Simulation summary

Compound & Symmetry & System & Functional & Remark & Result & expt. \\
\hline
Rb2P3 & Fmmm & neutral Rb interstitial, 30-atom cell & HSE06 & - & calculated largest energy gap near the Fermi level 0.973 eV; calculated energy gap between occupied and unoccupied states 0.000 eV & - \\
AlGa$_{2}$N$_{4}$Sc & Cmmm, No. 65 & Fe$_{\mathrm{Ga}}$ center, 1 in 8 & RS-DDH & - & calculated largest energy gap near the Fermi level 1.643 eV; calculated energy gap between occupied and unoccupied states 1.643 eV; total magnetic moment per cell 5 μ_B; largest local spin magnetic moment μ$_{spin}$ 3.956 μ_B & - \\
ramsdellite titanium(IV) oxide & - & - & LDA & - & calculated largest energy gap near the Fermi level 2.451 eV; calculated energy gap between occupied and unoccupied states 2.451 eV & TiO2 (anatase, I41/amd): band gap 3.23 eV \\
Al$_{2}$B$_{2}$GaN$_{5}$ & Imm2, No. 44 & - & HSE06 & - & calculated largest energy gap near the Fermi level 4.001 eV; calculated energy gap between occupied and unoccupied states 4.001 eV & - \\
Al$_{5}$As$_{6}$In & P1, No. 1 & - & HSE06 & - & calculated largest energy gap near the Fermi level 2.106 eV; calculated energy gap between occupied and unoccupied states 2.106 eV & - \\
PbRb$_{2}$Te$_{2}$ & Ibam, No. 72 & neutral Va$_{\mathrm{Rb}}$ center, 30-atom cell & HSE06 & - & calculated largest energy gap near the Fermi level 1.669 eV; calculated energy gap between occupied and unoccupied states 0.239 eV; total magnetic moment per cell 1 μ_B; largest local spin magnetic moment μ$_{spin}$ 0.147 μ_B & - \\
K$_{3}$NbSeTe$_{3}$ & R3m, No. 160 & neutral Va$_{\mathrm{Te}}$ center, 32-atom cell & GW (G0W0@r2SCAN) & - & calculated largest energy gap near the Fermi level 1.076 eV & - \\
AlAs$_{5}$Ga$_{5}$Sb & Pm, No. 6 & Zn$_{\mathrm{Al}}$ center, 1 in 4 & r²SCAN & - & calculated largest energy gap near the Fermi level 0.669 eV; calculated energy gap between occupied and unoccupied states 0.000 eV & - \\
CrCsTe$_{2}$ & R-3m, No. 166 & neutral Va$_{\mathrm{Te}}$ center, 28-atom cell & HSE06 & - & calculated largest energy gap near the Fermi level 0.543 eV; calculated energy gap between occupied and unoccupied states 0.000 eV; total magnetic moment per cell 23 μ_B; largest local spin magnetic moment μ$_{spin}$ 3.715 μ_B & - \\
In$_{2}$NiO$_{6}$Sn & R3, No. 146 & neutral In$_{\mathrm{i}}$ center, 40-atom cell & HSE06 & doubtful: the moment doesn't fit the electron count, so bands are partly filled on this k-mesh & calculated largest energy gap near the Fermi level 0.555 eV; calculated energy gap between occupied and unoccupied states 0.000 eV; total magnetic moment per cell 6.75 μ_B; largest local spin magnetic moment μ$_{spin}$ 1.717 μ_B & - \\
AsHRb$_{2}$Zn & P2$_{1}$/m, No. 11 & Al$_{\mathrm{Zn}}$ center, 1 in 6 & HSE06 & - & calculated largest energy gap near the Fermi level 1.054 eV; calculated energy gap between occupied and unoccupied states 1.054 eV; total magnetic moment per cell 1 μ_B; largest local spin magnetic moment μ$_{spin}$ 0.045 μ_B & - \\
1T-hafnium(IV) selenide & P-3m1, No. 164 & In$_{\mathrm{Hf}}$ center, 25% In & HSE06+D3(BJ) & - & calculated largest energy gap near the Fermi level 0.479 eV; calculated energy gap between occupied and unoccupied states 0.000 eV & undoped HfSe2 (CdI2 type, P-3m1): band gap 1.13 eV (indirect, optical absorption) \\
lanthanum zirconium oxide & Fd-3m, No. 227 & - & vdW-DF3-opt1 & - & calculated largest energy gap near the Fermi level 3.917 eV; calculated energy gap between occupied and unoccupied states 3.917 eV & - \\
Zn5STe4 & Cm & I substituting for Te (site 2 of 2), 1 in 12 & HSE06 & - & calculated largest energy gap near the Fermi level 1.862 eV; calculated energy gap between occupied and unoccupied states 0.000 eV & - \\
Ga$_{4}$MgO$_{8}$Zn & C2/m, No. 12 & Cd$_{\mathrm{Ga}}$ center (4-fold site), 1 in 8 & M05 & - & calculated largest energy gap near the Fermi level 2.475 eV; total magnetic moment per cell 1 μ_B; largest local spin magnetic moment μ$_{spin}$ 0.321 μ_B & undoped Ga4MgO8Zn (alloy, Fd-3m): band gap 4.75 eV (optical absorption) \\
Bi$_{2}$GeSe$_{4}$ & R-3m, No. 166 & Mg$_{\mathrm{Bi}}$ center, 1 in 8 & HSE06 & - & calculated largest energy gap near the Fermi level 0.986 eV; calculated energy gap between occupied and unoccupied states 0.000 eV & - \\
indium(II) sulfide & Pnnm, No. 58 & - & r2SCAN+rVV10+SOC & - & calculated largest energy gap near the Fermi level 1.432 eV; calculated energy gap between occupied and unoccupied states 1.432 eV & band gap 1.9 eV (orthorhombic) \\
P$_{2}$PdRb$_{2}$ & Cmcm, No. 63 & - & RS-DDH & - & calculated largest energy gap near the Fermi level 1.994 eV; calculated energy gap between occupied and unoccupied states 1.994 eV & - \\
InGa2AlAs4 & Pmm2 & - & HSE06 & - & calculated largest energy gap near the Fermi level 1.310 eV; calculated energy gap between occupied and unoccupied states 1.310 eV & - \\
Al5P4Sb & I-4 & - & DD-r2SCANH & - & calculated largest energy gap near the Fermi level 2.332 eV; calculated energy gap between occupied and unoccupied states 2.332 eV & - \\
KB2TaO6 & Pmn21 & neutral K vacancy, 40-atom cell & HSE06 & doubtful: a hybrid seldom loses a moment, so this one has probably kept a false state from its start & calculated largest energy gap near the Fermi level 5.274 eV; calculated energy gap between occupied and unoccupied states 0.000 eV; total magnetic moment per cell 0.000 μ_B; largest local spin magnetic moment μ$_{spin}$ 0.000 μ_B & - \\
RbKS & Pnma & Cs substituting for Rb, 1 in 8 & HISS & - & calculated largest energy gap near the Fermi level 3.756 eV; calculated energy gap between occupied and unoccupied states 3.756 eV & - \\
cooperite (platinous sulfide) & - & Ca$_{\mathrm{Pt}}$ center, 1 in 16 & r²SCAN & - & calculated largest energy gap near the Fermi level 0.786 eV; calculated energy gap between occupied and unoccupied states 0.786 eV & undoped PtS (P42/mmc): band gap 0.64 eV (thermal gap) \\
AsGa$_{3}$In$_{4}$P$_{6}$ & R3m, No. 160 & B$_{\mathrm{Ga}}$ center (site 1 of 3), 1 in 9 & HSE06 & - & calculated largest energy gap near the Fermi level 0.760 eV; calculated energy gap between occupied and unoccupied states 0.760 eV & - \\